r²SCAN gives UAsSe (space group P4/nmm) a magnetic moment per atom of 0.9 Bohr magnetons per atom. In experiments on it, the saturation moment per atom is 0.43 μB (4.2 K, spontaneous moment from easy-axis magnetisation).

GAM predicts that Co3Ge (space group Fm-3m) has a magnetic moment per atom of 1.2 Bohr magnetons per atom.

r2SCAN+rVV10 predicts that CrAg3 (space group Pm-3m) has a magnetic moment per atom of 1.2 Bohr magnetons per atom.

HSE06 gives V2Mo2O7 (space group C2/m) a magnetic moment per atom of 0.4 Bohr magnetons per atom.

HSE06 gives Co3Pt4Cu5 (space group P3m1) (cell parameters taken from Co3Ag4Cu5) (remark: doubtful: the cell isn't fully relaxed) a magnetic moment per atom of 0.6 Bohr magnetons per atom.

r2SCAN+rVV10 gives VSn2S2Se4 (space group C2/m) a magnetic moment per atom of 0.1 Bohr magnetons per atom.

PBEsol gives KIn2TiCl6 (space group R3) (uniaxial ε_[1-100] = -3%, ε_⊥ = 0) a magnetic moment per atom of 0.1 Bohr magnetons per atom.

r2SCAN+rVV10 predicts that tetragonal BiFeO3 (uniaxial [110] strain of -1.2%) has a magnetic moment per atom of 0.0 Bohr magnetons per atom. As measured, BiFeO3 (perovskite) has a saturation moment per atom of 0.01 μB (in a saturating field, 5 K, weak ferromagnetism of canted antiferromagnet, epitaxial film, SQUID magnetometry).

PBEsol predicts that MgMn3Se2Te2 (space group P3m1) (cell parameters taken from MgZn3Se2Te2) has a magnetic moment per atom of 1.8 Bohr magnetons per atom.

BLYP predicts that YCuF6 (space group R-3m) has a magnetic moment per atom of 0.0 Bohr magnetons per atom.

PBEsol+SOC gives Ta2Fe3Co (space group R-3m) (↑↑↓ spin order) a magnetic moment per atom of 0.0 Bohr magnetons per atom.

PBEsol predicts that V2FeCo3 (space group C2) has a magnetic moment per atom of 0.6 Bohr magnetons per atom.

LDA gives CoCrCl6 (space group R-3) a magnetic moment per atom of 0.1 Bohr magnetons per atom.

r²SCAN gives CoGeF4 (space group C2/c) a magnetic moment per atom of 0.5 Bohr magnetons per atom.

HSE06 predicts that CrAsSiO (space group Pmmn) (spins up-up-down-down) has a magnetic moment per atom of 0.0 Bohr magnetons per atom.

LDA predicts that spinel MgNi2O4 has a magnetic moment per atom of 0.3 Bohr magnetons per atom.

PBEsol gives HfMn3Ga8 (space group P3m1) a magnetic moment per atom of 0.8 Bohr magnetons per atom.

PBEsol gives Pt2Co3Ni2Al7 (space group P2/m) a magnetic moment per atom of 0.1 Bohr magnetons per atom.

r²SCAN predicts that MnPd8 (space group I4/mmm) (-1.5% (110) biaxial strain, out-of-plane dimension fixed) has a magnetic moment per atom of 0.8 Bohr magnetons per atom.

PBEsol gives MnCo3 (space group P4/mmm) a magnetic moment per atom of 1.9 Bohr magnetons per atom. When Co0.75Mn0.25 (alloy, Fm-3m) is measured, the saturation moment per atom is 0.5 μB (magnetisation).

optPBE-vdW gives Na2VS2F (space group C2/m) ([010]–[100] shear strain: +1.12%) a magnetic moment per atom of 0.0 Bohr magnetons per atom.

mBEEF predicts that VPt2S6 (space group R-3) (spins alternating (10-11) planes) has a magnetic moment per atom of 0.0 Bohr magnetons per atom.

PBEsol gives VPtSSe3 (space group P3m1) a magnetic moment per atom of 0.2 Bohr magnetons per atom.

BLYP predicts that Cs2RuCl2Br4 (space group I4/mmm) has a magnetic moment per atom of 0.2 Bohr magnetons per atom.